DFT results

Compound, Space group, Case, Theory, Remark, Result, measured
Ba2TiMoS6, "P-3m1, No. 164", -, LDA, doubtful, max. atomic spin moment ms 0.000 μB, -
NbCo2, P6422, at 4.5 GPa, PBE, -, mean atomic volume 12.7 Å3/atom, NbCo2 (Fd-3m) at ambient pressure: volume = 12.95 Å³/atom (diffraction)
SrPbRu2O6, "I-42m, No. 121", -1% biaxial strain in the (110) plane, PBEsol, -, a-axis lattice constant 5.494 angstrom; unit-cell edge length c 7.861 angstrom; mass density 8.302 g/cc; mean nearest-neighbour distance 2.076 angstrom; d_min(O–first shell) 1.962 angstrom; longest O–neighbour distance in the first coordination sphere 1.999 angstrom, -
Fe2CoNiB4, "Pm, No. 6", -, PBE, -, "near-Fermi-level density of states (DOS, window half-width ≈ 0.2 eV) 0.486 states/eV per atom; electron spin polarization in an energy window around EF -61.79 %; max. atomic spin moment ms 0.621 μB", -